Calculated properties

We ran PET-MAD-S 1.6 (machine-learned potential) on Ba$_{4}$AsS$_{3}$ [No. 221] and found that its compression modulus is 40 GPa. We ran PET-OMat-S (machine-learned potential) on CrTa4NbB6 [P2/m] (on the lattice of CrTa4NbC6) and found that its compression modulus is 325 GPa. When Fe$_{5}$B$_{2}$ [No. 65] is calculated with PBEsol, the compression modulus is 238 GPa. We ran MACE-MPA-0 (machine-learned potential) on LaSH [P-6m2] and found that its compression modulus is 79 GPa. When MgPb$_{4}$S$_{5}$ [No. 166] is calculated with PET-MAD-S 1.6 (machine-learned potential), the compression modulus is 59 GPa. We ran r2SCAN on NaSnH [No. 11] and found that its compression modulus is 21 GPa. When Mg2TiPb [P4/mmm] (on the lattice of Mg2TiHg) is calculated with SG4, the compression modulus is 89 GPa. We ran LDA on Ge$_{7}$Si [No. 215] and found that its compression modulus is 76 GPa. We ran PBEsol on Ta$_{3}$W$_{2}$ [No. 12] and found that its compression modulus is 250 GPa. In experiments on Ta0.6W0.4 (alloy, Im-3m), the bulk modulus is 237.9 GPa (298 K, ultrasonic pulse superposition). When LaYNi$_{4}$Ga$_{2}$ [No. 187] is calculated with PET-OMat-S (machine-learned potential), the compression modulus is 87 GPa. When Co$_{3}$Pt [No. 139] is calculated with MACE-MPA-0 (machine-learned potential), the compression modulus is 221 GPa. When KLuTe$_{2}$ [No. 166] (lattice parameters set to KGdTe$_{2}$ values) is calculated with r2SCAN, the compression modulus is 25 GPa. When LiNbIrAl [F-43m] is calculated with vdW-DF-C09, the compression modulus is 183 GPa. We ran PBEsol on Hf3Bi2Sb [Cmcm] and found that its compression modulus is 104 GPa. When ZrTi2Ta6 [C2/m] is calculated with PBEsol, the compression modulus is 167 GPa. We ran N12 on Ag$_{2}$ZnSnSe$_{3}$Te [No. 8] and found that its compression modulus is 47 GPa. We ran SevenNet-0 (machine-learned potential) on Ni4AgSn [C2/m] and found that its compression modulus is 137 GPa. We ran HSE06 on Mg$_{3}$Cu$_{4}$Sn [No. 139] and found that its compression modulus is 75 GPa. We ran r2SCAN on Y$_{2}$ScZn$_{6}$Al$_{6}$ [No. 69] and found that its compression modulus is 90 GPa. We ran PET-OMat-S (machine-learned potential) on MnFe$_{2}$PtNi$_{2}$ [No. 12] and found that its compression modulus is 116 GPa. When Na3Sr3Sb2Bi [P-62m] is calculated with PET-OMat-S (machine-learned potential), the compression modulus is 27 GPa. We ran SevenNet-0+D3(BJ) (machine-learned potential) on SrLa$_{2}$Te$_{2}$F$_{4}$ [No. 139] and found that its compression modulus is 61 GPa. We ran PBEsol on BaAgCrTe$_{3}$ [No. 11] (moments aligned ferromagnetically) and found that its compression modulus is 41 GPa. When Ga$_{2}$Al$_{2}$As$_{3}$Sb [No. 156] is calculated with PBEsol, the compression modulus is 65 GPa.